ordered Cd0.2Zn0.8Se0.8Te0.2 [R3m, No. 160] by DFT (r2SCAN) (remark: doubtful: the gap is so narrow that the bands may be inverted) -> effective mass of electrons 0.09 m0
Al2AsSb [P-4m2] by DFT (r2SCAN) -> lowest zone-center optical phonon frequency (negative if imaginary) 86.33 cm⁻¹, κ_l,avg (300 K) 54.29 W/m-K, lattice contribution to the thermal conductivity normal to the c axis at 300 K 56.85 W/m-K, κ_L,c(300 K) 49.18 W/m-K, orientation-averaged phonon thermal conductivity at 300 K for isotopically pure material 55.78 W/m-K
In3NPSb [Cm, No. 8] by DFT (r2SCAN) -> density of electronic states g(E) within roughly 0.4 eV on either side of the Fermi level 0.157 states/eV per atom, maximum zone-centre phonon frequency ω_max of the modelled cell 497.5 cm⁻¹
SrMgZnAl2 [I-4m2, No. 119] by DFT-PBEsol -> elastic modulus C33 78.64 GPa, elastic modulus C44 34.37 GPa, intraband plasma frequency ω_p (isotropic average) 5.297 eV, Drude plasma frequency for light polarized in the basal plane 4.896 eV, ħω_p,c 6.019 eV, product of resistivity and electron mean free path, averaged over directions 13.72 10⁻¹⁶ Ω m²
ordered K1.5Rb0.5AuSb [Pm, No. 6] by DFT-PBEsol (remark: without LO-TO splitting) -> highest Γ-point phonon frequency 182 cm⁻¹
CuAl [Cmme, No. 67] by DFT (r2SCAN) -> ρ_calc 5.712 g cm⁻³, average nearest-neighbor distance ⟨d_NN⟩ 2.534 angstrom, a-axis length 5.478 angstrom, cell length b 7.479 angstrom, lattice parameter c 5.139 angstrom, Cu-site bond length averaged over the 12 nearest neighbours 2.648 angstrom [lab value: CuAl (η, C2/m): density = 5.31 g/cm³]
ordered CuGaTe0.5Se1.5 [C2, No. 5] by hybrid DFT (HSE06) -> computed bandgap 1.3 eV
AlZr3 [P-6m2, No. 187], with the lattice vectors of MgZr3 by DFT-PBEsol -> ρ_0λ within the basal plane 10.67 10⁻¹⁶ Ω m², ρ_0λ along c 12.92 10⁻¹⁶ Ω m²
HfO2 [C2/m, No. 12] by hybrid DFT (HSE06) (remark: doubtful: it includes the strain energy of another functional's geometry) -> E_form -3.6 eV atom⁻¹ [lab value: HfO2 (phase not stated): formation enthalpy = -1113 kJ/mol, or -3.8458 eV/atom (298 K)]
V4CrFe3 [C2, No. 5] by DFT-PBEsol -> computed bandgap 0.0 eV
ordered InTe0.5Se0.5 [Cm, No. 8], +3% strain applied along the [010] axis by MACE-MPA-0+D3(BJ) (machine-learned potential) (remark: doubtful: it relaxed to a cell whose proportions differ from the given one's by over 8%) -> lowest zone-center optical phonon frequency (negative if imaginary) 51.20 cm⁻¹
MgZr2N [R-3m, No. 166] by DFT (LDA) -> density of electronic states g(E) within roughly 0.2 eV on either side of the Fermi level 0.789 states/eV per atom, average electron speed at the Fermi level 2.840 10⁵ m/s
KRbAuBr3F [Pm, No. 6] by SevenNet-l3i5 (machine-learned potential) -> VRH shear modulus G 3.55 GPa, Young's modulus E in the Hill approximation 9.24 GPa, isotropic Poisson ratio (VRH) 0.301, longitudinal sound velocity v_l (polycrystalline) 1.719 km/s, polycrystalline shear wave velocity 0.918 km/s, Debye temperature derived from elastic moduli 95.51 K
AuAg2Zn [I4/mmm, No. 139] by rev-vdW-DF2 (remark: doubtful: it includes the strain energy of another functional's geometry) -> E_form -0.1 eV atom⁻¹
K2Cd2F4BrCl [I4mm] by vdW-DF3-opt2 -> E_form -2.2 eV atom⁻¹
ordered Cd0.5Hg0.25Mg0.25Se [Pmm2, No. 25] by DFT-PBEsol (remark: without LO-TO splitting) -> highest Γ-point phonon frequency 280 cm⁻¹
CuS [P6_3mc, No. 186], (0001) in-plane biaxial strain of -2.4% by PET-OMat-S (machine-learned potential) -> lowest zone-center optical phonon frequency (negative if imaginary) 26.82 cm⁻¹
InSbSe3 [Cmc2_1, No. 36] by MACE-MPA-0+D3(BJ) (machine-learned potential) (remark: without LO-TO splitting) -> highest Γ-point phonon frequency 211 cm⁻¹
SiF4 [I-43m, No. 217] by HSE06+D3 (remark: without LO-TO splitting) -> highest Γ-point phonon frequency 986 cm⁻¹
ordered AlP0.5As0.375Sb0.125 [P3m1, No. 156], -1.5% strain applied along the [11-20] axis by SevenNet-0 (machine-learned potential) -> elastic strain energy 1.396 meV/atom, uniaxial stress σ (positive in tension) -1.297 GPa
zinc blende BeTe, shear strain of +1.5% between the [110] and [001] directions by GFN1-xTB (tight binding) -> lowest zone-center optical phonon frequency (negative if imaginary) 626.4 cm⁻¹
anti-CdI2-type Ti2O, shear strain of +3% between the [11-20] and [1-100] directions by PET-OMat-S (machine-learned potential) (remark: without LO-TO splitting) -> highest Γ-point phonon frequency 504 cm⁻¹
BaPdCdGa [R3m, No. 160], -2% strain applied along the [0001] axis by PET-OMAD-S (machine-learned potential) (remark: without LO-TO splitting) -> highest Γ-point phonon frequency 173 cm⁻¹
Mn2PtGe [P4/mmm, No. 123], -1.2% strain applied along the [100] axis by HSE12 -> density of electronic states g(E) within roughly 0.2 eV on either side of the Fermi level 0.281 states/eV per atom, near-E_F spin polarization -2.89 %, largest single-site spin moment (m_max) 4.395 μ_B, elastic strain energy 0.884 meV/atom, uniaxial stress σ (positive in tension) -1.276 GPa
Co4AlIn2Ge [Pmmm, No. 47] by DFT-PBEsol -> bulk modulus B 163 GPa
Ir2CoNi [C2/m, No. 12], +0.75% strain applied along the [100] axis by DFT (r2SCAN) -> a-axis length 8.587 angstrom, cell length b 2.645 angstrom, lattice parameter c 4.605 angstrom, ρ_calc 16.21 g cm⁻³, average nearest-neighbor distance ⟨d_NN⟩ 2.597 angstrom, shortest Ir nearest-neighbour distance 2.597 angstrom
ordered KNa0.5Li0.5Te [P-4m2, No. 115] by PET-OMat-S (machine-learned potential) -> E_form -1.0 eV atom⁻¹
laitakarite (Bi4Se3) [R-3m], -3% uniaxial strain along [1-100] by rVV10 -> V/N 32 Å³ per atom [lab value: unstrained Bi4Se3 (R-3m): volume = 30.08 Å³/atom (diffraction)]
Cs2NaAsBr2Cl4 [I4/mmm, No. 139] by hybrid DFT (HSE06) -> effective mass of electrons 0.50 m0
Sn3S2Se4 [Cm, No. 8] by r²SCAN+D3(BJ) (remark: doubtful) -> effective mass of electrons 0.36 m0
L12 TaCo3, (111) in-plane biaxial strain of +0.8% by hybrid DFT (HSE06) -> density of electronic states g(E) within roughly 0.2 eV on either side of the Fermi level 0.345 states/eV per atom, average electron speed at the Fermi level 4.432 10⁵ m/s, elastic strain energy 2.817 meV/atom, average in-plane stress (tensile positive) 4.724 GPa
P2SSe2 [C2/m, No. 12], with the lattice vectors of As2SSe2 by HSE06+D3(BJ) -> computed bandgap 0.5 eV